Dy9S8F11 in P63/mmc, no. 194 by r²SCAN+rVV10 => mass per unit volume 7.28 g/cm^3, formation energy with respect to competing phases 53 meV/atom
Co4Sn3Sb6S3 in R-3, no. 148 by DFT-r2SCAN => mass per unit volume 6.92 g/cm^3, formation energy with respect to competing phases 51 meV/atom, E_coh per atom 3.49 eV atom⁻¹
In2GaAlSiTe4 in P1, no. 1 by r²SCAN+rVV10 => bulk modulus 36 GPa
potassium beryllium silicide K2BeSi4 in Pmmn, no. 59 by DFT-r2SCAN => calculated energy band gap 1.03 eV
zinc cobalt selenide ZnCo2Se4 in P3m1, no. 156 by r²SCAN+rVV10 => V/N 20.3 Å3/atom
lithium tantalum iron silicide LiTaFe2Si2 in P-3m1, no. 164, (0001) face by DFT-r2SCAN => work function 3.04 eV
Cu2CdSiSeS3 in Cm, no. 8 by DFT-HSE06 => calculated energy band gap 2.14 eV
ordered CdTe0.75Se0.25 in P-43m, no. 215 by r²SCAN+rVV10 => shear elastic modulus 14 GPa, E 37 GPa
hafnium titanium aluminum silicide HfTiAl5Si in Pmm2, no. 25, (100) face by DFT-r2SCAN => surface formation energy 1.83 J m⁻²
ordered Bi2Se2.5S0.5 in P21/m, no. 11 by Meep, on r²SCAN+rVV10 with the gap of HSE06 => wire-grid polarizer extinction ratio at 365 nm 48.7 dB, wire-grid transmission for the passed polarisation at 365 nm 59 %
aluminum titanium oxide Al3Ti8O16 in P-4m2, no. 115 by DFT-r2SCAN => maximum local moment m_max 0.80 μB, saturation magnetization 0.12 T, absolute spin polarisation at the Fermi level 95 %, energy of the lowest non-ferromagnetic order relative to the ferromagnetic state -47 meV per magnetic atom
ordered Cd0.2Zn0.8O in I-4, no. 82 by an optimally tuned hybrid with spin-orbit coupling => calculated energy band gap 2.41 eV
yttrium platinum oxide Y4Pt4O13 in Imm2, no. 44 by DFT-r2SCAN => magnetization M 0.00 Bohr magnetons per atom
SrGeO3 (strontium germanate) in Pm-3m, no. 221, start: r²SCAN by G0W0 from r²SCAN => smallest direct quasiparticle gap from G0W0 on top of r2SCAN 3.31 eV, E_g,dir − E_g (G0W0 on r2SCAN) 0.74 eV [experiment: smallest direct gap = 3.5 eV (cubic perovskite)]
LiSbP2O7 in C2, no. 5 by DFT-r2SCAN => magnetization M 0.00 Bohr magnetons per atom
BaLaScZrO6 in Pmc21 by DFT-HSE06 => calculated direct band gap 5.13 eV, calculated SOC-corrected band gap 5.11 eV
H3PO2 in C2, no. 5 by r²SCAN+rVV10 => magnetization M 0.00 Bohr magnetons per atom
sodium indium telluride NaIn5Te8 in I-4m2, no. 119 by r²SCAN+rVV10 => mass per unit volume 5.29 g/cm^3, formation energy with respect to competing phases 37 meV/atom, E_coh per atom 2.93 eV atom⁻¹
dysprosium zirconium nickel boride Dy3ZrNi4B16 in I-4m2, no. 119 by DFT-r2SCAN => mass per unit volume 6.97 g/cm^3, formation energy with respect to competing phases 33 meV/atom, density of states at the Fermi level 0.32 per eV per atom
calcium magnesium silicide Ca3Mg6Si5 in P63/m, no. 176, (11-20) face by DFT-r2SCAN (remark: may be polar) => surface formation energy 0.99 J m⁻²
potassium cobalt platinum oxide KCoPt2O6 in P-31m, no. 162 by r²SCAN+U => V/N 15.1 Å3/atom
CS2 (carbon disulfide) in Cmce, no. 64, (100) face by r²SCAN+rVV10 => surface formation energy 0.10 J m⁻²
LaOSe(10-1) surface in P21/c, no. 14 by DFT-r2SCAN => surface formation energy 0.52 J m⁻²
lithium indium germanide Li2In3Ge3 in P-3m1, no. 164 by DFT-PBEsol => mass per unit volume 5.26 g/cm^3, formation energy with respect to competing phases 47 meV/atom, density of states at the Fermi level 0.26 per eV per atom
BeSiP2 in I-42d, start: r²SCAN by G0W0 from r²SCAN => E_g,dir − E_g (G0W0 on r2SCAN) 0.00 eV
L12 TiAl3 in Pm-3m by DFT-r2SCAN => ρ_ph(300 K) along the best-conducting direction (r2SCAN, SOC-corrected where applicable) 10.83 μΩ cm
RhTe2 (rhodium ditelluride) in R-3m, no. 166 by vdW-DF-cx => formation enthalpy -0.32 eV atom⁻¹
Mg2NbO2F3 in Pmn21, no. 31 by DFT-r2SCAN => V/N 11.6 Å3/atom
calcium gallium selenide Ca4GaSe3 in Cmcm, no. 63 by DFT-r2SCAN => shear elastic modulus 33 GPa, E 81 GPa
actinium zirconium niobium oxide AcZrNbO6 in P312, no. 149 by PBE0 => static dielectric constant 23.8
lanthanum neodymium oxide La2Nd2O5 in C2/m, no. 12 by DFT-r2SCAN => minimum plasma frequency over polarization directions 0.96 eV, E_p,mid/E_p,max of the three principal plasma energies 0.90, solar absorptivity of a planar surface 61 %, light transmittance τ_v of a layer of thickness 10 nm under daylight illumination 79 %, negative of the ratio of the real to the imaginary part of the permittivity at 633 nm 0.00, reflectivity R(λ = 633 nm) 30 %
Ge3Te2Se in Pnma, (100) surface by r²SCAN+rVV10 => surface formation energy 0.24 J m⁻²